First-principles data

formula; space group; system; theory; remark; result; expt.
CaMnBr4Cl2; C2; -; LDA+U; -; highest spin magnetic moment among all atomic sites 3.496 μ_B; -
VTe2; P-6m2; -; LDA; -; highest spin magnetic moment among all atomic sites 1.065 μ_B; -
Mn2CoAl; F-43m; -; optB86b-vdW+SOC; -; "highest spin magnetic moment among all atomic sites 2.969 μ_B; magnitude of the largest atomic orbital magnetic moment 0.064 μ_B"; -
Mg2Mn5STe6; R3m; -; GGA-PBEsol; not the ground state; highest spin magnetic moment among all atomic sites 4.426 μ_B; -
Ni2SiO4 spinel; -; -; LDA+U; -; highest spin magnetic moment among all atomic sites 1.753 μ_B; Ni2SiO4 (Pnma): ordered moment 2.08 μB (for Ni, the larger of two sites' moments, at 2 K, by neutron diffraction, on a powder)
LiNi; R-3m; same cell size and shape as MgNi; PBEsol+SOC; -; "highest spin magnetic moment among all atomic sites 0.123 μ_B; magnitude of the largest atomic orbital magnetic moment 0.020 μ_B"; -
Rb2CrF5; P4/mmm; -; PBEsol+U; -; highest spin magnetic moment among all atomic sites 2.922 μ_B; -
CrF4; P21/c; -; r²SCAN; -; highest spin magnetic moment among all atomic sites 1.698 μ_B; -
rocksalt NiO; -; -; r²SCAN; not the ground state; highest spin magnetic moment among all atomic sites 1.700 μ_B; ordered moment 1.93 μB (for Ni)
rhombohedral La2MnNiO6; R-3; -; PBEsol+SOC; -; "highest spin magnetic moment among all atomic sites 2.852 μ_B; magnitude of the largest atomic orbital magnetic moment 0.124 μ_B"; La2MnNiO6 (double perovskite): ordered moment 3 μB (ceramic, for Mn, neutron diffraction)
MgVO3; Cmcm; under biaxial strain of +1.6% in the (100) plane; revTPSS; -; highest spin magnetic moment among all atomic sites 0.980 μ_B; -
BaSrFeTaO6; F-43m; -; LAK; not the ground state; highest spin magnetic moment among all atomic sites 4.177 μ_B; -
VMoO5; P4/n; -; BEEF-vdW; doubtful: it relaxed to a cell whose proportions differ from the given one's by over 8%; highest spin magnetic moment among all atomic sites 0.909 μ_B; ordered moment 0.41 μB (for V, 2 K, neutron powder diffraction)
Ba2IrNiO6; Fm-3m; -; SCAN; -; highest spin magnetic moment among all atomic sites 1.741 μ_B; -
Li3CeBi2; P-3m1; +1.5% biaxial strain in the (10-10) plane; r²SCAN; -; "highest spin magnetic moment among all atomic sites 1.060 μ_B; strain energy 2.780 meV atom⁻¹; avg. in-plane stress (+ = tension) 1.197 GPa"; -
Fr2CsCuF6; Fm-3m; -; GGA-PBEsol; -; "highest spin magnetic moment among all atomic sites 1.111 μ_B; Poisson's ratio (Voigt–Reuss–Hill average) 0.358; longitudinal wave velocity of the polycrystalline aggregate 2.837 km s⁻¹; speed of sound (shear waves, polycrystal) 1.333 km s⁻¹; Debye temperature (elastic) 163.3 K"; -
A-Gd2O3; -; under biaxial strain of -2.4% in the (10-10) plane; HISS; -; "highest spin magnetic moment among all atomic sites 6.917 μ_B; strain energy 7.805 meV atom⁻¹; avg. in-plane stress (+ = tension) -3.747 GPa"; -
Na3MnH6; R-3; under biaxial strain of -2.4% in the (11-20) plane; TASK; -; highest spin magnetic moment among all atomic sites 3.687 μ_B; -
HfWCu4; F-43m; same cell size and shape as HfWZn4; r²SCAN; doubtful; highest spin magnetic moment among all atomic sites 1.503 μ_B; -
MgMn2O3; Immm; -; r2SCAN+rVV10; not the ground state; highest spin magnetic moment among all atomic sites 4.385 μ_B; -
BaReF6; R-3; -; optB88-vdW; -; highest spin magnetic moment among all atomic sites 2.489 μ_B; -
OsHCl6; C2/m; at 2 GPa; LDA; -; highest spin magnetic moment among all atomic sites 1.289 μ_B; -
GdY3O4F4; Cm; -; BEEF-vdW; -; highest spin magnetic moment among all atomic sites 6.759 μ_B; -
CrGaV2O8; C2/m; -; r²SCAN; -; highest spin magnetic moment among all atomic sites 2.504 μ_B; -
Cs2MnF2Cl4; I4/mmm; -; r2SCAN+SOC; -; "highest spin magnetic moment among all atomic sites 2.942 μ_B; magnitude of the largest atomic orbital magnetic moment 0.000 μ_B"; -
CaNi4O8; R-3m; -; HISS; -; highest spin magnetic moment among all atomic sites 1.749 μ_B; -
CoPtF6; R-3; at 3 GPa; vdW-DF-cx; -; highest spin magnetic moment among all atomic sites 2.637 μ_B; -
Ni2SnO4; Fd-3m; -; HSE06; not the ground state; "highest spin magnetic moment among all atomic sites 1.742 μ_B; Poisson's ratio (Voigt–Reuss–Hill average) 0.346; longitudinal wave velocity of the polycrystalline aggregate 6.465 km s⁻¹; speed of sound (shear waves, polycrystal) 3.136 km s⁻¹; Debye temperature (elastic) 470.3 K"; -
MnGa2S2Se2; P1; -; HSE06; -; highest spin magnetic moment among all atomic sites 4.489 μ_B; -
Cs2NiO2; I4/mmm; -; r²SCAN; -; highest spin magnetic moment among all atomic sites 1.312 μ_B; -
RuAlCl6; R-3m; uniaxial strain ε = +2% along [0001]; PBEsol+SOC; not the ground state; "highest spin magnetic moment among all atomic sites 0.724 μ_B; magnitude of the largest atomic orbital magnetic moment 0.732 μ_B"; -
Ba2SrRuO6; I4/m; under biaxial strain of -1% in the (001) plane; HSE06; not the ground state; "highest spin magnetic moment among all atomic sites 1.168 μ_B; strain energy 2.033 meV atom⁻¹; avg. in-plane stress (+ = tension) -2.128 GPa"; -